{"compound": "BaPb2SrO4", "space_group": "P4/mmm", "method": "DFT-PBEsol", "ΔHf [eV per atom]": -1.85}
{"compound": "half-Heusler NbFeSb", "system": "-3% biaxial strain in the (001) plane, other dimensions held", "method": "DFT-HSE06", "calculated electronic band gap [eV]": 1.16, "expt.": "unstrained NbFeSb (F-43m): band gap 0.51 eV (at an unstated temperature, from high-temperature transport measurements)"}